{"formula": "tetragonal Co1 Cu2 Ru1", "sg": "P4/mmm, tetragonal", "case": "(110) face, 7.1 Å thick film", "xc": "PBEsol+DMFT", "largest lasting moment of a d shell in the paramagnet [μB]": 1.622, "largest instantaneous moment of a d shell [μB]": 1.850, "mass enhancement of the quasiparticles": 3.040}
{"formula": "cubic HfV2O7 (hafnium pyrovanadate)", "sg": "Pa-3, cubic", "case": "Zr-for-vanadium substitution (Zr_{V}), substituted fraction x = 1/8", "xc": "HSE06 hybrid DFT", "substitution energy [eV]": 1.5}
{"formula": "LuVO3 perovskite", "case": "(001) face, 10.3 Å thick film", "xc": "rMS-RPBEl", "net moment [μB per atom]": 0.4}
{"formula": "orthorhombic C1 Si1 Ti3", "sg": "Cmcm, orthorhombic", "case": "Mn-for-Ti substitution (Mn_{Ti}) (14-fold site), substituted fraction x = 1/18", "xc": "HSE06 hybrid DFT", "density of states within about 0.4 eV of the Fermi level [states/eV per atom]": 0.434, "spin polarisation near the Fermi level [%]": -0.89, "net spin moment of the cell [μB]": 3.934, "largest spin moment on one atom [μB]": 3.590}
{"formula": "CdZn5SeTe5", "sg": "P3m1", "case": "neutral F interstitial, 36-atom cell, from the pure elements", "xc": "r2SCAN meta-GGA", "defect formation energy [eV]": -2.0}
{"formula": "hexagonal As1 Co1 Ni1", "sg": "P-62m, hexagonal", "case": "neutral Co monovacancy (V_{Co}), supercell of 27 atoms", "xc": "HISS", "density of states within about 0.4 eV of the Fermi level [states/eV per atom]": 0.251}
{"formula": "trigonal Co3 Ni1 Pt2 Si3", "sg": "P3m1, trigonal", "case": "(11-20) face, 3.8 Å thick film", "xc": "r2SCAN meta-GGA", "remark": "doubtful", "surface energy [J/m²]": 1.8}
{"formula": "tetragonal Hf4 N4 Nb1", "sg": "I4/m, tetragonal", "case": "neutral Hf antisite on the Nb site (Hf_{Nb}), supercell of 36 atoms", "xc": "DFT (PBEsol)", "density of states within about 0.4 eV of the Fermi level [states/eV per atom]": 0.340}
{"formula": "monoclinic Mo2 S5 Te1 W1", "sg": "Cm, monoclinic", "case": "2D form, 3 monolayers", "xc": "HSE06+D3(BJ)", "mean electron mass [electron masses]": 0.43}
{"formula": "orthorhombic Mo6 V1 W5", "sg": "Immm, orthorhombic", "case": "Pb-for-Mo substitution (Pb_{Mo}) (next to 2 V and 6 W), substituted fraction x = 1/12", "xc": "HSE06 hybrid DFT", "substitution energy [eV]": 3.1}
{"formula": "La2PdAs", "sg": "Cmcm", "case": "(001) surface, 8.7 Å film", "xc": "r2SCAN meta-GGA", "mean distance to the nearest neighbour [Å]": 2.905, "distance between the film's outermost nuclei [Å]": 6.574, "shortest distance between two atoms [Å]": 2.823}
{"formula": "tetragonal Ni4 Pd1 Sc5", "sg": "P4/mmm, tetragonal", "xc": "DFT (PBEsol)", "remark": "without LO-TO splitting", "top optical phonon [cm⁻¹]": 295}
{"formula": "trigonal As2 Hf3 Sb2 Zr1", "sg": "P3m1, trigonal", "case": "neutral Hf monovacancy (V_{Hf}) (site 3 of 3), 32-site supercell, all Δμ = 0 relative to the elemental phases", "xc": "PET-OMat-S (machine-learned potential)", "defect formation energy [eV]": 1.5}
{"formula": "In5P3As2", "sg": "C2", "xc": "HSE06 hybrid DFT", "calculated band gap [eV]": 1.0, "lab value": "In5P3As2 (alloy, F-43m): band gap = 0.93 eV (film, 4 K, photoluminescence)"}
{"formula": "rhombohedral As1 K4 P1 Zn1", "sg": "R3m, rhombohedral", "case": "Ba-for-K substitution (Ba_{K}) (next to 3 As, 6 K and 1 P), substituted fraction x = 1/16", "xc": "LAK", "remark": "doubtful: it includes the strain energy of another functional's geometry", "substitution energy [eV]": -0.1}
{"formula": "trigonal C2 F3 Sc4", "sg": "P-3m1, trigonal", "case": "2D form, 1-layer", "xc": "r2SCAN+D3(BJ)", "mean distance to the nearest neighbour [Å]": 2.230, "height between the outermost atoms [Å]": 10.25, "lattice constant a [Å]": 3.273}